Crystal, Space group, System, Method, Remark, Result, measured
BiTeCl, -, "two-dimensional (2D) nanosheet, +1.6% uniaxial strain along a shortest lattice vector, other dimensions held", SevenNet-0 (machine-learned potential), -, "energy relative to the unstrained cell 0.877 meV/atom; uniaxial stress, positive in tension 0.321 N/m", -
GeTi3O8, Pmmm, on the lattice of GeSn3O8, PBE+U, -, mean electron effective mass 0.36 electron masses, -
In3NPAs, P3m1, -, PET-MAD-S 1.6 (machine-learned potential), without LO-TO splitting, highest zone-center phonon frequency 514 cm⁻¹, -
NbSiC2, "P3m1, no. 156", -, RPBE, doubtful: it includes the strain energy of another functional's geometry, formation energy 0.03 eV per atom, -
AuCuSnBi, "P3m1, no. 156", -, PET-MAD-S 1.6 (machine-learned potential), -, bulk modulus 82 GPa, -
WGeSi, "I4mm, no. 107", +1% biaxial strain in the (001) plane, PET-OMat-S (machine-learned potential), -, volume 14.8 Å³ per atom, -
ordered Si0.5Ge0.5, "Iba2, no. 45", -, DFT-r2SCAN, -, volume 19.6 Å³ per atom, -
ilmenite-type LiNbO3, R-3, -, DFT-PBEsol, -, lattice constant a 5.193 Å; lattice constant c 14.16 Å; density 4.456 g/cm³; mean distance to the nearest neighbour 1.936 Å; shortest distance from Nb to another atom 1.887 Å, "a = 5.212, c = 14.356 Å (powder, Powder X-ray Rietveld refinement); LiNbO3 (trigonal, R3c): density 4.64 g/cm³ (X-ray density)"
Pd2Ni2SeSTe2, P3m1, -, DFT-PBEsol, -, density of states within about 0.2 eV of the Fermi level 0.588 states/eV per atom, -
LaCrGe3, "P63/mmc, no. 194", +3% biaxial strain in the (10-10) plane, DFT-PBEsol, -, net magnetic moment 0.26 μB per atom, "unstrained LaCrGe3 (hexagonal, P63/mmc): saturation moment per atom 0.25 μB"
alpha-MnTe, P63/mmc, -, DFT-PBE, not the ground state, density of states within about 0.4 eV of the Fermi level 0.765 states/eV per atom; spin polarisation near the Fermi level -15.16 %; largest spin moment on one atom 3.785 μB, "ordered moment 5 μB (NiAs type, for Mn)"
TaNSe, "C2/m, no. 12", -, DFT-r2SCAN, -, volume 20.4 Å³ per atom, -
HgZnSeTe, R3m, -3% biaxial strain in the (10-10) plane, SevenNet-l3i5 (machine-learned potential), -, lowest optical phonon at the zone centre (negative if imaginary) 25.60 cm⁻¹, -
ScPb2SbO6, "I4/mmm, no. 139", -, DFT-PBE, -, calculated band gap 2.68 eV, -
ordered Ga0.5Al1.5O3, "R3, no. 146", -, TPSS, doubtful: it includes the strain energy of another functional's geometry, formation energy -2.84 eV per atom, -
GeHfO4, "Cmmm, no. 65", -, DFT-PBE, -, calculated smallest direct gap 1.505 eV, -